Computed values

[r2SCAN meta-GGA] PtS (space group P42/mmc, tetragonal): cell volume per atom = 18.6 Å3/atom [lab value: volume 18.36 Å³/atom (diffraction)]
[revPBE] KInF4 (space group I-4m2): cell volume per atom = 19.9 Å3/atom
[DFT (PBE)] B2 TiPd: cell volume per atom = 16.0 Å3/atom [lab value: volume 16.08 Å³/atom (diffraction)]
[DFT (PBEsol)] Mo (space group Im-3m): cell volume per atom = 15.4 Å3/atom [lab value: volume 15.58 Å³/atom (diffraction)]
[DFT (PBE)] AgCu7O4 (space group C2/m), +3% biaxial strain in the (001) plane: cell volume per atom = 13.9 Å3/atom
[DFT (PBEsol)] TaMoN2 (space group P3m1, trigonal): cell volume per atom = 12.3 Å3/atom
[BLYP] InGaAl2N4 (space group Pm, monoclinic): cell volume per atom = 12.7 Å3/atom
[PET-OMat-S (machine-learned potential)] Au3Sn2Sb2 (space group Cm, monoclinic): cell volume per atom = 24.5 Å3/atom
[CHGNet 0.3.0 (machine-learned potential)] HfVO4 (space group P-4m2, tetragonal): cell volume per atom = 11.0 Å3/atom
[RPBE+D3] LiBr (space group P63/mmc, hexagonal): cell volume per atom = 21.0 Å3/atom [lab value: LiBr (Fm-3m): volume 20.81 Å³/atom (diffraction)]
[PET-OMat-S (machine-learned potential)] Nb3W2Mo (space group P3m1, trigonal), +0.8% uniaxial strain along [11-20]: cell volume per atom = 17.1 Å3/atom
[vdW-DF-C09] AlBAs2 (space group C2/m, monoclinic): cell volume per atom = 17.8 Å3/atom